DFT results

| compound | space group | system | functional | remark | result | experiment |
|---|---|---|---|---|---|---|
| Mn2NiCdSb2 | R3m | -3% biaxial strain in the (10-10) plane, other dimensions held | GGA-PBEsol | doubtful | elastic strain energy 17.40 meV per atom | - |
| cadmium(II) oxide (CdO) | - | freestanding sheet | GGA-PBE | - | work function φ 4.60 eV | - |
| tetragonal tungsten(VI) oxide (WO₃) | P4/nmm | - | PET-MAD-S 1.6 (machine-learned potential) | - | average volume per atom 13.9 Å^3/atom | volume 13.83 Å³/atom (diffraction) |
| trigonal AgNaClBr | P3m1 | - | PET-OMat-S (machine-learned potential) | - | lowest ω_opt(Γ) (< 0 if imaginary) 23.25 cm^-1 | - |
| hexagonal Zr₂Al₃C₄ | P6₃/mmc | uniaxially strained by +1% along [11-20] | GGA-PBE | - | average volume per atom 12.2 Å^3/atom | - |
| SiWO5 | Pm | +1.5% biaxial strain in the (001) plane | HSE06@PBE | - | theoretical direct band gap 4.171 eV | - |
| trigonal Sn₄TaGe₃ | P3m1 | - | SevenNet-l3i5 (machine-learned potential) | - | c11 53.91 GPa; c12 39.08 GPa; c13 50.28 GPa; c33 84.29 GPa; c44 -1.01 GPa | - |
| rhombohedral ordered In₀.₂Ga₀.₄Al₀.₄Sb | R3m | shear strain of +3.6% between the [11-20] and [1-100] directions | PET-OMat-S (machine-learned potential) | - | elastic strain energy 3.413 meV per atom; shear stress 0.973 GPa | - |